{"compound": "Al8PAs7", "space_group": "R3", "method": "HSE06 hybrid DFT", "calculated widest band gap in the vicinity of the Fermi level [eV]": 1.118, "calculated highest occupied to lowest unoccupied eigenvalue gap [eV]": 1.118}
{"compound": "3C-gallium(III) phosphide", "system": "Re substitutional on Ga (Re_Ga), 1 in 16", "method": "DFT-LDA", "calculated widest band gap in the vicinity of the Fermi level [eV]": 0.595, "calculated highest occupied to lowest unoccupied eigenvalue gap [eV]": 0.595, "measured": "undoped GaP (F-43m): band gap = 2.26 eV (approximate)"}
{"compound": "wurtzite cadmium telluride", "system": "Hg substitutional on Cd (Hg_Cd), 1 in 18", "method": "optB86b-vdW", "calculated widest band gap in the vicinity of the Fermi level [eV]": 0.498, "calculated highest occupied to lowest unoccupied eigenvalue gap [eV]": 0.498, "measured": "CdTe (P63mc): band gap = 1.47 eV (film, UV-Vis absorption)"}
{"compound": "LiIO3", "space_group": "P3", "method": "GGA-PBEsol", "calculated widest band gap in the vicinity of the Fermi level [eV]": 3.300, "calculated highest occupied to lowest unoccupied eigenvalue gap [eV]": 3.300, "measured": "LiIO3 (P63): band gap = 4.43 eV (experimental indirect gap at room temperature)"}
{"compound": "Ga3 In2 P2 Sb3", "space_group": "Cm", "system": "Cd substitutional on In (Cd_In) (next to 2 P and 2 Sb), 1 in 6", "method": "HSE06 hybrid DFT", "calculated widest band gap in the vicinity of the Fermi level [eV]": 0.498, "calculated highest occupied to lowest unoccupied eigenvalue gap [eV]": 0.000}
{"compound": "Au1 Ba1 La1 Te3", "space_group": "Cmcm", "system": "Mn substitutional on Au (Mn_Au), 1 in 6", "method": "HSEsol", "calculated widest band gap in the vicinity of the Fermi level [eV]": 1.127, "total magnetic moment per cell [μB]": 4, "maximum atom-resolved spin moment [μB]": 4.490}
{"compound": "MgB4 (magnesium tetraboride)", "space_group": "Pnma", "system": "Co substitutional on B (Co_B) (4-fold site), 1 in 32", "method": "TASK", "calculated widest band gap in the vicinity of the Fermi level [eV]": 0.388, "calculated highest occupied to lowest unoccupied eigenvalue gap [eV]": 0.388}
{"compound": "LuGe2TaO8", "space_group": "I-4", "system": "neutral Ge vacancy (site 1 of 2), 24-atom cell", "method": "HSE06 hybrid DFT", "calculated widest band gap in the vicinity of the Fermi level [eV]": 2.745, "calculated highest occupied to lowest unoccupied eigenvalue gap [eV]": 2.745, "total magnetic moment per cell [μB]": 4, "maximum atom-resolved spin moment [μB]": 0.784}
{"compound": "InGa3Al2P6", "space_group": "C222", "method": "TPSSh", "calculated widest band gap in the vicinity of the Fermi level [eV]": 2.195, "calculated highest occupied to lowest unoccupied eigenvalue gap [eV]": 2.195}
{"compound": "Hf1 S2 Se2 Zr1", "system": "As substitutional on S (As_S) (next to 2 Hf and 1 Zr) in a sheet, 1 in 12", "method": "HSE06 hybrid DFT", "remark": "doubtful: the k-mesh, or the interpolation on it, may be too coarse", "calculated widest band gap in the vicinity of the Fermi level [eV]": 1.275}
{"compound": "Ga1 In4 P3 Sb2", "space_group": "F222", "system": "Se substitutional on Sb (Se_Sb), 1 in 6", "method": "HSE06 hybrid DFT", "calculated widest band gap in the vicinity of the Fermi level [eV]": 0.402, "calculated highest occupied to lowest unoccupied eigenvalue gap [eV]": 0.000}
{"compound": "Ba2 F6 Mg1", "space_group": "P-3m1", "system": "O substitutional on F (O_F), 1 in 18", "method": "GW (G0W0 from r²SCAN)", "remark": "doubtful", "calculated widest band gap in the vicinity of the Fermi level [eV]": 5.276}